DFT results

* olivine-type cadmium orthogermanate: HSE06 theoretical E$_{g}$^dir 2.81 eV, theoretical energy gap including spin-orbit interaction 2.81 eV; vs experiment: band gap = 3.15 eV (powder, photoelectrolysis spectra)
* Zn$_{5}$Mn$_{4}$O$_{9}$ (space group Cmc2$_{1}$): HSE06 theoretical E$_{g}$^dir 1.99 eV
* tellurium trioxide (space group P$\bar{3}$1c): HSE06 theoretical E$_{g}$^dir 2.46 eV, theoretical energy gap including spin-orbit interaction 2.46 eV; vs experiment: TeO3 (R-3c): band gap = 3.1 eV (reanalysis of a published diffuse reflectance spectrum)
* Bi$_{2}$Ga$_{4}$O$_{9}$ (space group Pbam): r²SCAN theoretical E$_{g}$^dir 3.46 eV; vs experiment: band gap = 2.75 eV (powder)
* BaSr$_{2}$Cu$_{2}$Sc$_{2}$O$_{5}$S$_{2}$ (space group I4/mmm): HSE06 theoretical E$_{g}$^dir 3.19 eV, theoretical energy gap including spin-orbit interaction 3.18 eV; vs experiment: BaSr2Cu2Sc2O5S2 (alloy, I4/mmm): band gap = 3.21 eV (diffuse reflectance)
* silicon dioxide (space group I$\bar{4}$3m): HSE06 theoretical E$_{g}$^dir 7.67 eV; vs experiment: SiO2 (P42/mnm): optical gap = 8.75 eV (single crystal, 290 K, optical absorption threshold)
* K$_{2}$BaCaNb$_{2}$O$_{8}$ (space group P$\bar{3}$m1): r²SCAN theoretical E$_{g}$^dir 5.06 eV
* NaB13C2 (space group Imma): rev-vdW-DF2 theoretical E$_{g}$^dir 2.82 eV
* ZnIn$_{2}$SnN$_{4}$ (space group Pmn2$_{1}$): HSE06 theoretical E$_{g}$^dir 0.99 eV, theoretical energy gap including spin-orbit interaction 0.99 eV
* lithium gallium sulfide (space group I$\bar{4}$2d): r²SCAN theoretical E$_{g}$^dir 3.63 eV; vs experiment: LiGaS2 (Pna21): band gap = 4.15 eV
* wurtzite AlN (space group P63mc): HSE06 theoretical E$_{g}$^dir 5.65 eV; vs experiment: band gap = 6.2 eV (2H, direct)
* Tl$_{2}$Cd$_{5}$Te$_{3}$F$_{6}$ (space group I$\bar{4}$m2): HSE06 theoretical E$_{g}$^dir 2.20 eV, theoretical energy gap including spin-orbit interaction 1.90 eV
* calcium hafnate (space group R3c): r²SCAN theoretical E$_{g}$^dir 5.35 eV
* Tl$_{2}$Ge$_{2}$O$_{7}$ (space group P4$_{1}$2$_{1}$2): HSE06 theoretical E$_{g}$^dir 2.04 eV, theoretical energy gap including spin-orbit interaction 1.91 eV
* In$_{3}$ClF$_{2}$ (space group P4/nmm): HSE06 theoretical E$_{g}$^dir 2.07 eV, theoretical energy gap including spin-orbit interaction 0.94 eV
* Ca3MgHf3ZrO12 (space group P1): r²SCAN theoretical E$_{g}$^dir 4.85 eV
* BiGaHf$_{2}$O$_{8}$ (space group P2): r²SCAN theoretical E$_{g}$^dir 2.06 eV
* Zn$_{4}$BeSi$_{2}$O$_{8}$(O$_{2}$) (space group P2$_{1}$): r²SCAN theoretical E$_{g}$^dir 3.39 eV
* zinc sulphide (space group Pbam): HSE06 theoretical E$_{g}$^dir 3.45 eV; vs experiment: ZnS (sphalerite, F-43m): band gap = 3.6 eV (at Γ)
* BiMg$_{2}$InO$_{6}$ (space group R3): HSE06 theoretical E$_{g}$^dir 2.66 eV, theoretical energy gap including spin-orbit interaction 2.62 eV
* In3BrF2 (space group Pn-3m): r2SCAN+rVV10 theoretical E$_{g}$^dir 2.00 eV
* Ca$_{3}$Hf$_{2}$O$_{7}$ (space group Cmc2$_{1}$): HSE06 theoretical E$_{g}$^dir 6.26 eV, theoretical energy gap including spin-orbit interaction 6.14 eV
* BeZnGe$_{2}$As$_{4}$ (space group I$\bar{4}$): HSE06 theoretical E$_{g}$^dir 1.59 eV
* PbHfO$_{4}$ (space group P2/c): HSE06 theoretical E$_{g}$^dir 3.25 eV
* BeGeN$_{2}$ (space group P3m1): HSE06 theoretical E$_{g}$^dir 5.29 eV, theoretical energy gap including spin-orbit interaction 3.62 eV; vs experiment: BeGeN2 (Pmc21): band gap = 4.9 eV (powder, diffuse reflectance)
* Sr$_{2}$BeSi$_{2}$O$_{7}$ (space group C2/c): r²SCAN theoretical E$_{g}$^dir 5.43 eV
* Hg$_{5}$Al$_{2}$Te$_{8}$ (space group I$\bar{4}$m2): HSE06 theoretical E$_{g}$^dir 1.12 eV, theoretical energy gap including spin-orbit interaction 0.84 eV
* Ca$_{2}$Pb$_{2}$ZrTi$_{3}$O$_{12}$ (space group P4): r²SCAN theoretical E$_{g}$^dir 2.56 eV
* Cd$_{3}$TeS$_{2}$ (space group Fdd2): HSE06 theoretical E$_{g}$^dir 1.67 eV, theoretical energy gap including spin-orbit interaction 1.56 eV
* MgV$_{3}$O$_{4}$ (space group I4/mmm): HSE06 theoretical E$_{g}$^dir 3.06 eV
* LaY$_{2}$BiTa$_{2}$O$_{12}$ (space group C2/c): r²SCAN theoretical E$_{g}$^dir 2.02 eV
* BFO (space group P4mm): r2SCAN+U theoretical E$_{g}$^dir 2.37 eV, theoretical energy gap including spin-orbit interaction 1.83 eV